Simulation summary

We ran PET-MAD-S 1.6 (machine-learned potential) on ordered In₀.₇₅Ga₀.₂₅P (space group I-43m) and found that its volume per atom is 19.7 Å^3/atom. We ran DFT-PBE on Ge (germanium) and found that its volume per atom is 24.0 Å^3/atom. Experiment gives it a volume of 22.64 Å³/atom (298 K, diffraction). When MgAuGa (space group P-62m) (-1% biaxial strain in the (11-20) plane) is calculated with DFT-r2SCAN, the volume per atom is 17.4 Å^3/atom. Experimentally, unstrained MgAuGa (P-62m) has a volume of 17.62 Å³/atom (296 K, diffraction). We ran PET-OMat-S (machine-learned potential) on Ti₃WSi₈ (space group Cm) and found that its volume per atom is 14.3 Å^3/atom. When TaTiRu2 (space group P4/mmm) is calculated with DFT (LDA), the volume per atom is 14.5 Å^3/atom. When KRe₂S₆ (space group Fd-3m) (at 8 gigapascals) is calculated with CHGNet 0.3.0 (machine-learned potential), the volume per atom is 21.7 Å^3/atom. When ordered Zr₀.₅Ti₀.₅N (space group P4/mmm) ((110)-plane biaxial strain: -0.5%) is calculated with SevenNet-l3i5 (machine-learned potential), the volume per atom is 11.0 Å^3/atom. When Ba₃SiO (space group Pm-3m) is calculated with DFT-PBEsol, the volume per atom is 29.9 Å^3/atom. When TiMo₂SnTe₈ (space group C2/m) is calculated with DFT-r2SCAN, the volume per atom is 29.4 Å^3/atom. When Co₃PdNi₂ (space group P3m1) is calculated with DFT-PBE, the volume per atom is 11.8 Å^3/atom. We ran GFN1-xTB (tight binding) on ordered Hf₀.₂₅Zr₀.₇₅S₂ (space group P-42m) and found that its volume per atom is 21.0 Å^3/atom. We ran MACE-MPA-0 (machine-learned potential) on La₅LuO₉ (space group R3) and found that its volume per atom is 15.9 Å^3/atom.